Simulation summary

LiSrSn2 (space group Cmcm, #63) by PBEsol → phonon-limited resistivity along the most conductive direction at room temperature 23.60 μΩ-cm, electrical resistivity anisotropy ratio (max/min) 6.99, electron-phonon resistivity at 77 K in the Ziman approximation 7.18 μΩ-cm, temperature coefficient of the phonon-limited resistivity at room temperature 0.35 % per K, Drude scattering time τ at room temperature 7.1 fs, unscreened plasma energy ħω_p calculated with the PBEsol functional 4.56 eV
LuCoC (space group P42/mmc, #131) by r²SCAN+rVV10 → width of the spectral range with hyperbolic behavior 0.00 eV, metric chroma (C*) 2, CIE 1976 lightness (L*) 73, CIELAB a* 2, b* -1, minimum plasma energy over polarizations 1.74 eV
K2TlTe6 (space group Imm2, #44) by r²SCAN+rVV10 → mass density 5.18 g/cm3, energy relative to competing phases 56 meV atom⁻¹, cohesive energy E_c 2.62 eV per atom, DOS(E_F) 0.23 per eV per atom
ThNF (space group P4/nmm) by HSE06 → cell volume per atom 16 Å³ per atom
Rb3BP2 (space group C2/c, #15) by HSE06 → calculated band-gap energy 2.4 eV
ZrO2 (space group Pbcn, #60), temperature: 600 by r2SCAN → largest principal value of the r2SCAN BTE lattice thermal conductivity tensor at 600 K 4.80 W m-1 K-1, isotropic average of the lattice thermal conductivity tensor at 600 K without isotopic disorder (phonon Boltzmann equation, r2SCAN meta-GGA) 4.11 W m-1 K-1, r2SCAN BTE 4ph share of heat-carrying phonon scattering at T = 600 K 8 %, phonon MFP at 50% of cumulative κ_L at 600 K from the Boltzmann transport equation with r2SCAN 6.4 nm
AsPS3 (space group C2, #5) by r²SCAN+D4 → mass density 2.81 g/cm3, energy relative to competing phases 50 meV atom⁻¹
CaGaGe (space group P-6m2, #187) by r2SCAN → solar absorptivity of a planar surface 51 %, −ε_1/ε_2 at 555 nm 0.00, spectral reflectance at 555 nm 32 %, visible light transmission (VLT) at 10 nm film thickness 38 %, variation of reflectance R with polarisation at 555 nm 15 points
NbSeBr (space group R3m) by r²SCAN+D4, averaged at 300 K → ⟨m_h*⟩ 1.16 m_0
KAlTiO4 (space group Pc, #7), non-spin-polarized by r2SCAN → calculated band-gap energy 5.1 eV
Th2Hg (space group I4/mcm, #140) by r2SCAN → electrical resistivity due to phonon scattering at room temperature in the direction of highest conductivity, calculated with r²SCAN 34.51 μΩ-cm
CaY3Si8 (space group P-4m2, #115) by r2SCAN → formation energy per atom -0.5 eV per atom
wurtzite BP (space group P63mc, #186) by r²SCAN, quasi-harmonic to first order → direction-averaged linear expansion coefficient α_L(300 K) computed with the r2SCAN functional 3.1 ppm/°C, linear thermal expansivity α averaged from 300 K to 1000 K using the r2SCAN meta-GGA 5.0 ppm/°C, average Grüneisen parameter at room temperature (r2SCAN) 0.73; vs experiment: BP (F-43m): linear thermal expansion coefficient 2.9 10⁻⁶/K (293 K)
C14 Laves phase Na2Ba by r²SCAN, for the best-conducting or the mean polarisation → lowest plasmon energy ħω_p (highest-conductivity or averaged polarization) 6.23 eV
TiTa6W (space group R-3m, #166) by r²SCAN+rVV10 → formation energy per atom 0.0 eV per atom
NaBeN (space group Cmce) by r2SCAN → calculated minimum direct band gap 1.78 eV
D022 NbPd3 by r²SCAN+rVV10, from the optical spectrum → intraband plasma frequency 4.55 eV
TaSb2 (space group C2/m) by r2SCAN → width of the spectral range with hyperbolic behavior 0.00 eV, metric chroma (C*) 2, CIE 1976 lightness (L*) 75, CIELAB a* 1, b* -1, solar absorptivity of a planar surface 52 %
BaAl4O7 (space group C2/c, #15) by r2SCAN → mass density 3.58 g/cm3, energy relative to competing phases 16 meV atom⁻¹, cohesive energy E_c 6.33 eV per atom
LaScO3 (space group R3c, #161) by r2SCAN → cell volume per atom 13 Å³ per atom; vs experiment: LaScO3 (Pnma): volume 13.31 Å³/atom (diffraction)
Na5H5B6O14 (space group P-1, #2) by HSE06 → cell volume per atom 10 Å³ per atom
Ba2SbF2 (space group I4/mmm) by r²SCAN+rVV10 → minimum plasma energy over polarizations 0.03 eV, solar absorptivity of a planar surface 53 %, −ε_1/ε_2 at 1550 nm 6.19, spectral reflectance at 1550 nm 68 %, visible light transmission (VLT) at 10 nm film thickness 98 %, variation of reflectance R with polarisation at 1550 nm 80 points
CuS (space group Cm, #8) by r2SCAN → cell volume per atom 17 Å³ per atom; vs experiment: CuS (P63/mmc): volume 17.01 Å³/atom (diffraction)
Tl2BaTe4 (space group I422, #97) by r²SCAN+rVV10 → cell volume per atom 38 Å³ per atom